Calculated properties

Within rMS-RPBEl, PbSnO3 (space group R3m) is found to have a volume per atom of 14.3 Å³ per atom. As measured, PbSnO3 (Fd-3m) has a volume of 15.39 Å³/atom (diffraction). Within rVV10, NbMo2Se2Te4 (space group P3m1) (at 3 GPa) is found to have a volume per atom of 24.3 Å³ per atom. vacancy-ordered double perovskite Cs2PtCl6 (space group Fm-3m) (at 3 GPa) was studied in TPSS, where its volume per atom equals 26.9 Å³ per atom. When Cs2PtCl6 (Fm-3m) at ambient pressure is measured, the volume is 29.41 Å³/atom (diffraction). MgZnO2 (space group Pmn21) (+1.6% biaxial strain in the (001) plane) was studied in LDA, where its volume per atom equals 12.0 Å³ per atom. Within PET-OMat-S (machine-learned potential), cubic intermetallic RuNiCuGa (space group F-43m) is found to have a volume per atom of 12.7 Å³ per atom. Ta3TeS (space group Cmcm) was studied in r²SCAN+D3(BJ), where its volume per atom equals 20.6 Å³ per atom. Within PET-OMat-S (machine-learned potential), HfTi3C2 (space group Pm) is found to have a volume per atom of 14.1 Å³ per atom. trigonal Al2Ga2AsSb3 (space group P3m1) (biaxially strained by +2% in the (11-20) plane) was studied in r²SCAN+SOC, where its volume per atom equals 28.5 Å³ per atom. orthorhombic intermetallic La2Co8AlGa (space group Immm) was studied in HSE06, where its volume per atom equals 16.7 Å³ per atom. orthorhombic Al3As2Sb (space group Imm2) (biaxially strained by +3% in the (010) plane) was studied in PET-OMat-S (machine-learned potential), where its volume per atom equals 26.8 Å³ per atom. orthorhombic AlGa2AsSb2 (space group Imm2) was studied in WC, where its volume per atom equals 27.0 Å³ per atom. Within MACE-MPA-0 (machine-learned potential), tetragonal strontium gallium nitride (SrGaN) (space group P4/nmm) (uniaxial strain ε = -1% along [100]) is found to have a volume per atom of 19.2 Å³ per atom. Within r²SCAN, monoclinic PbZrTeSe6 (space group Cm) is found to have a volume per atom of 28.6 Å³ per atom. B19 WIr (space group Pmma) (-0.75% biaxial strain in the (100) plane) was studied in PBEsol, where its volume per atom equals 14.6 Å³ per atom. When unstrained WIr (Pmma) is measured, the volume is 14.78 Å³/atom (diffraction). Within rVV10, monoclinic As2Se3 (space group C2/m) (uniaxial strain ε = +3% along [100]) is found to have a volume per atom of 25.6 Å³ per atom. In experiments on unstrained As2Se3 (C2/m), the volume is 23.13 Å³/atom (diffraction). Ca2Cu2PAs (space group P-6m2) (+0.8% uniaxial strain along [1-100]) was studied in r²SCAN, where its volume per atom equals 19.2 Å³ per atom. Within r²SCAN, NbMo2W (space group Ama2) is found to have a volume per atom of 16.5 Å³ per atom. Within PBEsol, tetragonal Na2SeO4 (space group I-42m) is found to have a volume per atom of 17.7 Å³ per atom. As measured, Na2SeO4 (Fddd) has a volume of 13.94 Å³/atom (diffraction). Within MACE-MPA-0 (machine-learned potential), hexagonal rubidium beryllium arsenide (RbBeAs) (space group P-6m2) is found to have a volume per atom of 25.1 Å³ per atom. Pd (space group Fm-3m) (+0.8% uniaxial strain along [111]) was studied in MACE-MPA-0 (machine-learned potential), where its volume per atom equals 15.6 Å³ per atom. Experimentally, unstrained Pd (Fm-3m) has a volume of 14.71 Å³/atom (diffraction). tetragonal gallium phosphide (GaP) (space group P42/mnm) was studied in r²SCAN, where its volume per atom equals 21.4 Å³ per atom. Experimentally, GaP (F-43m) has a volume of 20.24 Å³/atom (diffraction). MgCd2HgSe4 (space group P3m1) was studied in r²SCAN-L, where its volume per atom equals 28.7 Å³ per atom. Within r²SCAN, tetragonal Zn4MgTe4S (space group I-4) is found to have a volume per atom of 27.4 Å³ per atom. Within HSE06, In2AsBi (space group I-42d) is found to have a volume per atom of 33.0 Å³ per atom. Within r²SCAN, monoclinic copper zirconium selenide (Cu2ZrSe3) (space group C2/m) is found to have a volume per atom of 21.2 Å³ per atom. Within N12, orthorhombic yttrium silver telluride (YAgTe2) (space group P212121) is found to have a volume per atom of 28.3 Å³ per atom. Lu3RhNi2 (space group P4/mmm) was studied in PBEsol, where its volume per atom equals 17.5 Å³ per atom. Within r²SCAN, NbSbP2O10 (space group P4mm) is found to have a volume per atom of 11.7 Å³ per atom. Within GFN1-xTB (tight binding), orthorhombic AlGa3NAs3 (space group Amm2) is found to have a volume per atom of 20.5 Å³ per atom. Within BLYP, trigonal intermetallic Sc2HfIr2 (space group P-3m1) (uniaxial strain ε = +0.75% along [11-20]) is found to have a volume per atom of 20.6 Å³ per atom. tetragonal intermetallic HfZr3Zn2 (space group P4mm) was studied in r²SCAN+SOC, where its volume per atom equals 20.2 Å³ per atom. Within r²SCAN, rhombohedral Al2Ga5P4As3 (space group R3m) is found to have a volume per atom of 21.4 Å³ per atom.